Simulation summary

When In3SbTe2 (space group P-3m1) is calculated with r²SCAN+rVV10, the mean surface energy of the equilibrium shape is 0.45 J/m², the flatness of the equilibrium shape is 1.03, the elongation of the equilibrium shape is 1 and the formation energy of a 5 nm particle is -0.193 eV per atom.
When K3Cu(CN)4 (space group R3c) is calculated with r²SCAN+rVV10, the energy of formation is -0.3 eV per atom.
When Mg2Cd2TeSe3 (space group C2) is calculated with an optimally tuned hybrid (PBE-based, with a spin-orbit correction), the calculated excess of the least direct gap over the band gap, by the optimally tuned hybrid is 0.00 eV.
We ran r²SCAN on antiperovskite PtCu3N and found that its energy of formation is 0.1 eV per atom.
We ran r²SCAN+rVV10 on the PtRuSbTe3(100) surface (space group P21) and found that its surface energy is 0.9 J/m².
When Zr2SbSe6 (space group P-31m) is calculated with r²SCAN+rVV10, the energy of formation is -1.1 eV per atom.
We ran optB86b-vdW on Zr2TeI2 (space group P63/mmc) and found that its net moment is 0.0 μB per atom.
We ran HSE06 on RbLiO (space group Cmce) and found that its calculated least direct gap is 4.08 eV.
We ran r²SCAN on ScZrAl19B42 (space group Pm) and found that its density is 3.36 g/cm³, its energy above competing phases is 38 meV/atom, its cohesive energy is 5.48 eV/atom and its states at Fermi level is 0.15 per eV per atom.
We ran r²SCAN on RhIrP (space group Fm-3m) and found that its density is 12.82 g/cm³, its energy above competing phases is -5 meV/atom, its cohesive energy is 5.98 eV/atom and its states at Fermi level is 0.27 per eV per atom.
We ran r²SCAN on BaCa3La6Sc4Mg6Ge10H6 (space group P4mm) and found that its net moment is 0.0 μB per atom.
When Na2Si9P2 (space group P-4m2) is calculated with r²SCAN+rVV10, the net moment is 0.0 μB per atom.
We ran r²SCAN on Li2GdScNb20O32 (space group P1) (remark: the magnetic order is undecided) and found that its largest atomic moment is 6.83 μB, its magnetisation is 0.11 T and its lead of parallel spins over the best other order is 0.0 meV per magnetic atom.
When TaGeAs (space group P4/nmm) is calculated with LDA, the energy of formation is -0.4 eV per atom.
When CdSnSbP (space group Cc) is calculated with r²SCAN+rVV10, the volume is 29 Å³ per atom.
We ran r²SCAN on hexagonal Nb5Si3 and found that its volume is 16 Å³ per atom. In the lab, Nb5Si3 (I4/mcm) shows a volume of 15.91 Å³/atom (diffraction).
We ran r²SCAN+DMFT at 600 K with U = 8 eV, paramagnetic on RuReSiO8 (space group C2221) (u: 8.0, double counting: following, kelvin: 600) and found that its paramagnet's gap by DMFT is 0.0 eV and its largest instantaneous local moment along one axis by DMFT is 2.36 μB.
When BaMg3Ga2Ge2O10Cl2 (space group C2) is calculated with HSE06, the net moment is 0.0 μB per atom.
When a neutral vacant vanadium site (Va_{V}) in Al2VO4 (space group P4122) is calculated with r²SCAN, the change of the net moment by a vacancy is 1.55 μB.
We ran r²SCAN+rVV10 on Cs2AgLuCl6 (space group Fm-3m) and found that its energy of formation is -2.2 eV per atom.
When Hf2TaO5N (space group P21/c) (ion: Cu, by: interstitial, directions: 1) is calculated with HSE06 (on a learned potential's structures, which DFT didn't relax again where its forces were small, with any size correction from that potential's own relaxations, and in HSE06's lattice), the migration barrier for interstitial Cu along the easiest path, by HSE06 is 2.43 eV.
When Hf2TiO6 (space group Pbcn) is calculated with r²SCAN+U, the bulk modulus is 174 GPa.
We ran r²SCAN+D4 on SbO(AsO4) (space group P212121) and found that its shear modulus is 46 GPa and its Young's modulus is 112 GPa.
We ran r²SCAN on Ga9Ge2SiBiAs5 (space group Cm) and found that its shear modulus is 33 GPa and its Young's modulus is 85 GPa.